Calculated properties

When PtCoFe6 (P4/mmm) (+1.6% equibiaxial strain in (100)) is calculated with r2SCAN, the net moment is 2.41 μB/atom.

When a free-standing 2D crystal of cadmium fluoride is calculated with HSE06, the electron affinity is 4.42 eV.

When TiPd2Cd (P4/mmm) is calculated with PBE, the energy of formation is -0.50 eV/atom.

We ran PET-OMat-S (machine-learned potential) on cubic perovskite lead metastannate (remark: without LO-TO splitting) and found that its top optical phonon is 636 cm-1.

We ran PBE on Fe2SSe (P21/m) (-1% uniaxial deformation along [100]) and found that its volume is 15.3 Å³/atom.

In the lab, unstrained TiO2 (anatase, I41/amd) shows an electron mass of 1 m_e (smallest effective mass, slightly oxygen-deficient). We ran PBE on titanium dioxide (P3121) (+1% uniaxial deformation along [0001]) and found that its mean electron mass is 1.20 m_e.

In experiments on AlGa3N4 (alloy, P63mc), the band gap is 3.95 eV (film, 106 nm, 300 K, spectroscopic ellipsometry). We ran HSE06@PBE on AlGa3N4 (Pm) (Pm ordering, 33% unlike pairs) and found that its computed band gap is 3.72 eV.

In experiments on TaSi2 (P6422), the bulk modulus is 192.5 GPa (295 K, resonant ultrasound spectroscopy). When tantalum disilicide (P6/mmm) is calculated with PBEsol, the bulk modulus is 174 GPa.